Simulation summary

formula  space group  system  method  remark  result  measured
CdAs2  Pna21  -  revPBE0  -  calculated min. direct gap 2.325 eV  -
F6GeMn  #2  -  HSEsol  -  electron effective mass m* 0.57 m0  -
CrNiF6  R-3  -  r2SCAN0  -  magnetization M 0.0 μB/atom  -
CS2  #136  P = 6 GPa  HISS  -  calculated min. direct gap 3.312 eV  -
Bi2CdK2Rb2  #166  +1% (10-10) biaxial strain  DFT-HSE06  -  calculated E_gap 0.8 eV  -
KFeF6  R-3  on the lattice of KOsF6  vdW-DF-cx  -  hole effective mass mh* harmonically averaged over directions 4.059 m0; highest spin moment of any atom 2.289 μB  -
Al3MnNi2Y3  #189  -  DFT-r2SCAN  -  ρ 5.112 g cm⁻³; mean nearest-neighbour distance 2.731 Å; a-axis lattice constant 6.983 Å; unit-cell parameter c 4.000 Å; average of the 6 shortest interatomic distances from the Mn site 2.633 Å  -
Ir3Te2  #155  -  mBEEF  -  mean atomic volume 19 Å^3/atom  -
Ge2IrNi3Si2  #6  -  rSCAN  doubtful: it includes the strain energy of another functional's geometry  formation energy -0.4 eV per atom  -
AgBa2O6W  #12  -  DFT-PBEsol  -  DOS within ~0.2 eV of EF 0.237 states/eV per atom  -
Ni2TaTi  #123  -  DFT (LDA)  -  formation energy -0.2 eV per atom  -
B4BiP3  #121  -  SOGGA11  -  bulk elastic modulus 146 GPa  -
AgPd2Sc3  #123  -  vdW-DF-cx  -  DOS within ~0.2 eV of EF 0.753 states/eV per atom  -
AlCo3Pt  #44  -  DFT-PBEsol  -  DOS within ~0.2 eV of EF 0.876 states/eV per atom; electron spin polarization in an energy window around EF -54.02 %; G_VRH 85.43 GPa; Young's modulus (Voigt–Reuss–Hill average) 226.1 GPa; highest spin moment of any atom 1.678 μB; VRH Poisson's ratio 0.323  -
Al4GaP5  #82  cell parameters taken from Al4GaAs5  PBEsol+D3  -  hole effective mass mh* harmonically averaged over directions 0.276 m0  -
S3Sb2  -  sheet, uniaxial strain of -0.8% parallel to the shortest primitive vector  HSE06@PBE  -  calculated E_gap 2.1 eV  -
Co2MoNi7W2  #12  -3% (010) biaxial strain  DFT-r2SCAN  -  DOS within ~0.4 eV of EF 0.962 states/eV per atom; strain energy per atom 26.84 meV/atom; average in-plane stress (σxx + σyy)/2 (tensile > 0) -11.15 GPa  -
CuBr2  I-42d  -  DFT-PBEsol  -  mean atomic volume 25 Å^3/atom  CuBr2 (C2/m): volume 25.58 Å³/atom (293 K, diffraction)
C16H12N8O2  #2  -  r2SCAN+D3(BJ)  doubtful  electron effective mass m* 5.46 m0  -
FeGe2  P4/mmm  no spin  MS0  -  DOS within ~0.4 eV of EF 0.460 states/eV per atom; energy difference E − E(FM start) 48.28 meV per Fe atom  -
CaIn2Sb  #123  P = 3 GPa  HISS  -  calculated E_gap 0.0 eV  -
LaSb  #123  cell parameters taken from PuSb  DFT-PBEsol  without LO-TO splitting  highest phonon wavenumber at q = 0 (without LO–TO splitting) 189 1/cm  -
O6Ru2Sr  #162  +0.75% (11-20) biaxial strain  DFT-HSE06  -  calculated E_gap 0.0 eV  unstrained O6Ru2Sr (P-31m): band gap 0.4 eV (single crystal, 10 K, Ru L3 RIXS)
AlCs3F6  #139  -  DFT-PBEsol  -  median energy of optical transitions 13.26 eV  -